formula  symmetry  case  theory  remark  result  measured
Ti2Nb3Ru5  -  (100) film, about 13 Å thick ({211} on the underlying cubic axes), with Co for the outermost Ru  HISS  -  density of states within about 0.2 eV of the Fermi energy 0.377 states/eV per atom  -
TiCu2Ge  P4/mmm  neutral O interstitial, 32-atom cell  vdW-DF3-opt1  -  density of states within about 0.4 eV of the Fermi energy 0.472 states/eV per atom  -
AcFI2  -  sheet  TASK  -  ionization energy 7.20 eV  -
intermetallic MnAu<sub>4</sub>Ag (101) surface  P4/mmm  9.4 Å film  LDA (VWN)  not the ground state  magnetic moment 0.70 μB per atom  -
Y3InS  Cmcm  -  PET-OMat-S (machine-learned potential)  -  average volume per atom 26.5 Å3/atom  -
FrK<sub>2</sub>NbO<sub>4</sub> (francium potassium niobium oxide)  I-42m  -  DFT (PBEsol)  -  orientationally averaged effective hole mass (harmonic average) 2.658 m0; Hill-averaged shear modulus G<sub>H</sub> 10.38 GPa; Young's modulus E in the Hill approximation 28.11 GPa; stiffness matrix element C11 67.31 GPa; stiffness matrix element C12 18.48 GPa  -
intermetallic MoFeIr<sub>6</sub>  P4/mmm  Nb substitutional on Mo, 1 in 4  PET-OMat-S (machine-learned potential)  not the ground state  ΔE<sub>sub</sub> -0.85 eV  -
Ti5Si3  P63/mcm  -  SOGGA11  -  density of states within about 0.4 eV of the Fermi energy 0.812 states/eV per atom  -
intermetallic Pd<sub>2</sub>Cu<sub>7</sub>  P-31m  -  BEEF-vdW  -  density of states within about 0.2 eV of the Fermi energy 0.351 states/eV per atom  -
CoPt3Ni3  Cm  -  SevenNet-0 (machine-learned potential)  -  average volume per atom 13.2 Å3/atom  -
In<sub>5</sub>Ga<sub>3</sub>Te<sub>2</sub>Se<sub>6</sub>  Cm  -  r2SCAN+D3(BJ)  -  CBM effective mass 0.14 m0  -
Ta6Ru5Rh  C2/m  (100) surface, 6.2 Å film  DFT (r2SCAN)  -  E<sub>surf</sub> 2.97 J m-2  -
intermetallic RuIr<sub>3</sub> (0001) surface  P6<sub>3</sub>/mmc  10.9 Å film  DFT (r2SCAN)  -  average nearest-neighbor distance 2.651 Å; extent of the slab's atomic coordinates along the surface normal 8.618 Å; smallest interatomic separation 2.635 Å  -
Li<sub>3</sub>NbO<sub>4</sub> (lithium orthoniobate)  I-43m  Fe substitutional on Nb, 1 in 4  DFT (r2SCAN)  -  net μ<sub>spin</sub> per cell 3 Bohr magnetons; maximum local spin moment 2.334 Bohr magnetons  -
HfTi<sub>3</sub>Mo<sub>4</sub>C<sub>8</sub> (hafnium titanium molybdenum carbide)  P2/m  neutral missing C atom (site 3 of 3), 32-atom cell  DFT (r2SCAN)  -  density of states within about 0.4 eV of the Fermi energy 0.325 states/eV per atom  -
SrTeO<sub>4</sub> (strontium tellurate)  C2/c  -  DFT (PBEsol)  -  elastic Debye temperature θ<sub>D</sub> 384.8 K  -
intermetallic Cu<sub>3</sub>Al  P3m1  -  r2SCAN+D4  -  average volume per atom 12.2 Å3/atom  -
La<sub>3</sub>Bi<sub>2</sub>S (lanthanum bismuth sulfide)  P-3m1  C substitutional on S, 1 in 4  r2SCAN+SOC  doubtful: it includes the strain energy of another functional's geometry  ΔE<sub>sub</sub> 4.97 eV  -
Cu2Sb-type manganese aluminum germanide  P4/nmm  -  DFT (PBEsol)  -  magnetic moment 0.58 μB per atom  net moment 0.567 μB/atom (extrapolated to 0 K, by magnetisation measurements, on a single crystal)
intermetallic Hf<sub>5</sub>In<sub>3</sub>  Cmmm  neutral missing Hf atom (site 3 of 3), 32-atom cell  DFT (r2SCAN)  -  average outward relaxation of the first-neighbor shell around the defect -0.021 Å; maximum displacement of a host atom from its unrelaxed position 0.071 Å  -
LiSnAs (lithium tin arsenide)  R-3m  neutral missing Sn atom, 24-atom cell, from the pure elements  WC  doubtful: it includes the strain energy of another functional's geometry  ΔE<sub>f</sub> 1.64 eV  -
Cu<sub>2</sub>Ti<sub>3</sub>CrS<sub>8</sub> (copper titanium chromium sulfide)  R-3m  neutral Cu on the Ti site, 28-atom cell, from the pure elements  hybrid DFT (HSE06)  not the ground state; doubtful: it includes the strain energy of another functional's geometry  ΔE<sub>f</sub> 4.27 eV  -
HfSSe  Cm  2D sheet, 1 layer  PET-OMat-S+D3(BJ) (machine-learned potential)  -  E<sub>f</sub> -1.42 eV per atom  -
Zn2SnGeAs4  I-4  (100) surface, 11.5 Å film  DFT (r2SCAN)  -  ionization energy 5.20 eV  -
MgRh4Se8  F-43m  (001) surface, 5.2 Å film  hybrid DFT (HSE06)  -  density of states within about 0.2 eV of the Fermi energy 0.600 states/eV per atom  -
PdCu2Se4  Imma  neutral Se vacancy (next to 3 Cu and 1 Pd), 28-atom cell, from the pure elements  DFT (r2SCAN)  -  ΔE<sub>f</sub> 0.82 eV  -
K<sub>2</sub>CuNbSe<sub>4</sub> (potassium copper niobium selenide)  Fddd  -  HISS  -  theoretical bandgap 2.84 eV  -
Cr<sub>2</sub>RhN (chromium rhodium nitride)  P-6m2  neutral missing N atom, 36-atom cell  DFT (r2SCAN)  -  average outward relaxation of the first-neighbor shell around the defect 0.037 Å; maximum displacement of a host atom from its unrelaxed position 0.051 Å  -
NbGaF6  -  (001) film, about 13 Å thick (on the ordered crystal's own axes)  DFT (PBEsol)  -  conduction band minimum below the vacuum level 4.45 eV  -
4H-zinc sulfide  -  Rh substitutional on Zn (site 2 of 2), 1 in 16  DFT (r2SCAN)  -  a 3.813 Å; lattice parameter c 12.49 Å; mean distance between the dopant and its 4 nearest neighbours 2.379 Å; atomic volume change ΔΩ/Ω<sub>0</sub> 0.417 %  -
Ga<sub>5</sub>AlP<sub>4</sub>Sb<sub>2</sub>  Cm  -  DFT (r2SCAN)  doubtful: the gap is so narrow that the bands may be inverted  orientationally averaged effective hole mass (harmonic average) 0.172 m0  -
PdAgO<sub>2</sub> (palladium silver oxide)  C2/m  neutral missing Pd atom (4-fold site), 24-atom cell  hybrid DFT (HSE06)  doubtful  net μ<sub>spin</sub> per cell 2 Bohr magnetons  -